| Compound | Space group | System | measured | Functional | Result |
|---|---|---|---|---|---|
| Ti2Cu3 | I4/mmm | - | a = 3.13, c = 13.95 Å | DFT (r2SCAN) | ρ_calc 6.948 g/cm^3; average distance from each atom to its closest neighbor 2.589 Å; lattice parameter a 3.099 Å; lattice parameter c 14.25 Å; mean Ti-site bond distance (CN = 14) 2.799 Å |
| Ba2PbS3 | P-3m1 | P-3m1 configuration, 17% heteroatomic pairs | - | hybrid DFT (HSE06) | ρ_calc 5.219 g/cm^3; average distance from each atom to its closest neighbor 3.119 Å; lattice parameter a 4.434 Å; lattice parameter c 21.60 Å |
| ZrMoWO8 | Cm | under an applied pressure of 3 GPa | - | DFT-PBEsol | ρ_calc 5.627 g/cm^3; average distance from each atom to its closest neighbor 1.799 Å; minimum distance from Zr to its nearest neighbors 2.043 Å; maximum distance from Zr to its first-shell neighbors 2.105 Å; relative change in volume ΔV/V_0 -19.01 % |
| Pb3Zn3S2Te4 | P4mm | - | - | DFT (r2SCAN) | ρ_calc 6.762 g/cm^3; average distance from each atom to its closest neighbor 2.752 Å; lattice parameter a 4.108 Å; lattice parameter c 20.26 Å; avg. 1NN shell distance (Zn site) 2.922 Å |
| TaTi3V6W2 | R-3m | R-3m configuration, 38% heteroatomic pairs | - | DFT (r2SCAN) | ρ_calc 9.002 g/cm^3; average distance from each atom to its closest neighbor 2.672 Å; lattice parameter a 5.075 Å; lattice parameter c 49.52 Å |
| BaMgCo5P2 | P4/mmm | - | - | DFT-PBEsol | ρ_calc 6.444 g/cm^3; average distance from each atom to its closest neighbor 2.367 Å; lattice parameter a 3.859 Å; avg. 1NN shell distance (Co site) 2.434 Å |
| Cd2SnS3 | C2/c | - | - | DFT (r2SCAN) | ρ_calc 5.611 g/cm^3; average distance from each atom to its closest neighbor 2.715 Å; lattice parameter a 6.812 Å; length of lattice vector b 11.87 Å; lattice parameter c 6.809 Å; β (conventional cell) 109.0 ° |
| CrGa2Bi2 | Ibam | - | - | DFT-PBEsol | ρ_calc 9.166 g/cm^3; average distance from each atom to its closest neighbor 2.661 Å; lattice parameter a 5.937 Å; length of lattice vector b 12.86 Å; lattice parameter c 5.786 Å; mean Bi-site bond distance (CN = 8) 3.063 Å |
| Ce2Co2TiGeH2 | P4mm | - | - | DFT-PBEsol | ρ_calc 7.502 g/cm^3; average distance from each atom to its closest neighbor 2.330 Å; lattice parameter a 4.013 Å; lattice parameter c 7.155 Å; mean Ti-site bond distance (CN = 4) 2.344 Å |
| In3B2NAs4 | Imm2 | - | - | DFT (r2SCAN) | ρ_calc 5.773 g/cm^3; average distance from each atom to its closest neighbor 2.253 Å; lattice parameter a 3.702 Å; length of lattice vector b 3.742 Å; lattice parameter c 28.23 Å; mean N-site bond distance (CN = 2) 2.023 Å |
| C24H10F24N10Ir2 | P-1 | - | - | rVV10 | ρ_calc 2.516 g/cm^3; average distance from each atom to its closest neighbor 1.309 Å; lattice parameter a 9.283 Å; length of lattice vector b 9.301 Å; lattice parameter c 10.62 Å; mean Ir-site bond distance (CN = 6) 2.153 Å |
| Hf3Fe4Sn | R-3m | - | - | DFT (r2SCAN) | ρ_calc 12.17 g/cm^3; average distance from each atom to its closest neighbor 2.665 Å; lattice parameter a 4.379 Å; lattice parameter c 21.63 Å; mean Sn-site bond distance (CN = 8) 2.709 Å |
| Ti8Ni | I4/mmm | - | - | DFT (r2SCAN) | ρ_calc 5.043 g/cm^3; average distance from each atom to its closest neighbor 2.715 Å; lattice parameter a 9.780 Å; lattice parameter c 3.041 Å; avg. 1NN shell distance (Ti site) 2.892 Å |
| C12H12N2S2 | P-1 | - | - | HSE06+D3 | ρ_calc 1.410 g/cm^3; average distance from each atom to its closest neighbor 1.189 Å; lattice parameter a 6.750 Å; length of lattice vector b 7.438 Å; lattice parameter c 7.378 Å; avg. 1NN shell distance (S site) 1.754 Å |
| Ti4RuRh | P4/mmm | - | - | DFT (r2SCAN) | ρ_calc 7.193 g/cm^3; average distance from each atom to its closest neighbor 2.661 Å; lattice parameter a 3.067 Å; lattice parameter c 9.704 Å; mean Ti-site bond distance (CN = 14) 2.893 Å |
| CO2 | P42/mnm | at 6 GPa | CO2 (solid, Pa-3) at ambient pressure: density = 1564 kg/m³ (194.75 K, solid at sublimation point) | r2SCAN+rVV10 | ρ_calc 2.301 g/cm^3; average distance from each atom to its closest neighbor 1.158 Å; shortest C nearest-neighbor distance 1.158 Å |